First-principles data

Within PBEsol, tetragonal La3TiAl2O9 [P4/mmm, #123] (remark: doubtful) is found to have a maximum site-projected spin moment of 0.422 μ_B. Within r2SCAN, trigonal Na14Ni2O9 [P-3, #147] is found to have a maximum site-projected spin moment of 1.560 μ_B. Within PBEsol, orthorhombic VO2 [Pnma, #62] is found to have a maximum site-projected spin moment of 1.022 μ_B. Mn2Re2O7 [I41/amd] was studied in r2SCAN, where its maximum site-projected spin moment equals 4.550 μ_B. trigonal VMoSSe3 [P3m1, #156] was studied in LDA, where its maximum site-projected spin moment equals 0.136 μ_B. cubic Ta3NiAl2B [Fd-3m, #227] was studied in PBE, where its maximum site-projected spin moment equals 0.000 μ_B. Within r2SCAN, monoclinic Sr2FeWO6 is found to have a maximum site-projected spin moment of 3.680 μ_B. Measurements on it find an ordered moment of 3.86 μB (for Fe, 10 K, neutron powder diffraction). trigonal CsFeSe2O8 [P321, #150] was studied in PBE+U, where its maximum site-projected spin moment equals 4.330 μ_B.